Simulation summary

## Pb2HfTiO6 in P4/mmm
SCAN results
remark: doubtful: it includes the strain energy of another functional's geometry
enthalpy of formation: -2.7 eV atom⁻¹

## Dy2MnIr5B2 in P4/mbm
DFT (PBE) results
lattice parameter along the a axis: 9.603 Å
lattice parameter c: 3.163 Å

## Pd2Au3Cu2Si3 in #10, -0.8% uniaxial strain along [010]
MACE-MPA-0 (machine-learned potential) results
E(ε) − E(0): 0.218 meV per atom
uniaxial stress (tension positive): -0.570 GPa

## silicon dioxide in #70
DFT (PBEsol) results
remark: without LO-TO splitting
highest-frequency Γ mode without LO–TO splitting: 1242 cm^-1
measured: SiO2 (P42/mnm): highest zone-centre phonon 966.2 cm⁻¹ (Raman)

## Ag5CdPb2 in Pmm2
DFT (r2SCAN) results
mean density of states in a window of roughly ±0.2 eV centred on E_F: 0.262 states/eV per atom

## PtAu in #166
RPBE results
C13: 129.6 GPa
C33: 271.9 GPa
C44: 27.99 GPa
Poisson's ratio (Hill): 0.382
polycrystalline longitudinal sound velocity: 3.567 km/s
S-wave velocity of the polycrystalline material: 1.561 km/s

## LiGaC in P63/mmc
DFT (PBE) results
B_0: 74 GPa

## MnPtGe in #194, no spin
DFT (LDA) results
remark: doubtful: it includes the strain energy of another functional's geometry
energy relative to the FM-initialized state: 550.0 meV per Mn atom

## B2 silver(I) bromide
DFT (PBE) results
V/N: 23 Å^3/atom
measured: AgBr (Fm-3m): volume 24.07 Å³/atom (diffraction)

## Ge5SeTe4 in I4/mmm
rev-vdW-DF2 results
V/N: 27 Å^3/atom

## wurtzite GaN in P63mc, at 6 GPa
DFT (PBE) results
remark: without LO-TO splitting
highest-frequency Γ mode without LO–TO splitting: 682 cm^-1
measured: GaN (P63mc) at ambient pressure: highest zone-centre phonon 692 cm⁻¹ (300 K, inelastic x-ray scattering)

## ordered GaAs0.75P0.25 in #8, -2% biaxial strain in the (001) plane
DFT (PBEsol) results
maximum distance from Ga to its first-shell neighbors: 2.440 Å
strain perpendicular to the (001) plane: 1.431 %

## SbVO4 in #65, on the lattice of SbNbO4
HSE03 results
net magnetization: 0.3 μB/atom

## C40 tantalum digermanide, +0.5% uniaxial strain along [0001]
DFT (r2SCAN) results
lattice parameter along the a axis: 4.967 Å
lattice parameter c: 6.777 Å
density ρ: 11.22 g/cm³
average nearest-neighbor distance: 2.669 Å
d_min(Ge–first shell): 2.662 Å
maximum distance from Ge to its first-shell neighbors: 2.894 Å
measured: unstrained TaGe2 (CrSi2 type, P6222): a = 4.948 Å, density 11.28 g/cm³ (pycnometric)

## KBiTe2 in #166
GW (G₀W₀@PBE) results
calculated smallest direct gap: 1.797 eV

## ordered Mg0.5Hg0.5S in #160, +3% biaxial strain in the (0001) plane
DFT (PBEsol) results
E(ε) − E(0): 13.19 meV per atom
average of the two in-plane principal stresses (tension taken as positive): 2.947 GPa